DFT results

* trigonal MgBe₃O₄ (P3m1), (112̄0)-oriented surface, slab thickness = 7.2 Å: PBE electron affinity 2.06 eV
* 2H-WS₂, free-standing 2D crystal, 2L: r²SCAN+rVV10 electron affinity 3.99 eV [experiment: WS2 (R3m): electron affinity 3.62 eV (film, 1 layer, inverse photoemission with UPS)]